First-principles data

[GGA-PBEsol] hexagonal In₃Rh₂Y₃Zn (space group P6̄2m): E_form = -0.67 eV per atom
[HSE06 hybrid DFT] BiTe (space group Fm-3m), -0.75% biaxial strain in the (001) plane: D(E) averaged from about 0.2 eV below to about 0.2 eV above E_F = 0.728 states/eV per atom, average Fermi velocity = 12.99 10⁵ m/s
[GGA-PBEsol] tetragonal CoIn₄La₂Ru₃ (space group P4̄m2): lowest zone-center optical phonon frequency (negative if imaginary) = -48.45 cm^-1
[r²SCAN+SOC] trigonal Mg₂Rh₂Sn (space group P3̄m1): volume per atom = 18.4 Å³ per atom
[r²SCAN+D3(BJ)] hydrogen bromide phase III (space group Cmc2₁), -1.2% (001) biaxial strain: b lattice parameter = 5.181 angstrom, ρ = 3.109 g/cm3, average nearest-neighbor distance = 1.450 angstrom, shortest bond length from Br to its first coordination sphere = 1.450 angstrom, longest center-to-vertex distance in the Br coordination polyhedron = 1.450 angstrom, (001) out-of-plane strain = 0.816 %; vs experiment: HBr (Cmc21): a = 6.12, b = 5.44, c = 5.614 Å (diffraction, on the paper's own axes); unstrained HBr (cubic, Fm-3m): density 2.78 g/cm³ (100 K)
[GGA-PBEsol] tetragonal ordered HgS₀.₄Te₀.₆ (space group I4̄m2): Hill shear modulus = 12.64 GPa, Hill-averaged Young's modulus = 34.82 GPa, C11 = 73.16 GPa, C12 = 29.28 GPa, C13 = 41.84 GPa, C33 = 55.75 GPa
[TPSS] Rh7Al (space group Fm-3m), -0.75% biaxial strain in the (001) plane: D(E) averaged from about 0.2 eV below to about 0.2 eV above E_F = 0.970 states/eV per atom
[r2SCAN meta-GGA] orthorhombic LaLu₂O₇Ta (space group Cmcm), +1.5% biaxial strain parallel to (001), zero out-of-plane strain: average nearest-neighbor distance = 2.102 angstrom, shortest bond length from Ta to its first coordination sphere = 1.997 angstrom, longest center-to-vertex distance in the Ta coordination polyhedron = 2.003 angstrom
[HSE06 hybrid DFT] cubic Ga₃Mg (space group Pm3̄m): calculated energy band gap = 0.00 eV
[vdW-DF-cx] orthorhombic FeMnSn (space group Pnma), -3.6% (001) biaxial strain: D(E) averaged from about 0.4 eV below to about 0.4 eV above E_F = 0.831 states/eV per atom, near-E_F spin polarization = -32.65 %, maximum local spin moment = 2.502 Bohr magnetons
[SevenNet-0 (machine-learned potential)] monoclinic nickel tungstate, -2% (010) biaxial strain: elastic strain energy = 5.857 meV atom⁻¹, mean in-plane normal stress in the tension-positive convention = -4.234 GPa
[SevenNet-0 (machine-learned potential)] Ba3Cu6SiGe2 (space group C2/m), +2.25% biaxial strain in the (001) plane, other dimensions held: elastic strain energy = 10.26 meV atom⁻¹, mean in-plane normal stress in the tension-positive convention = 3.112 GPa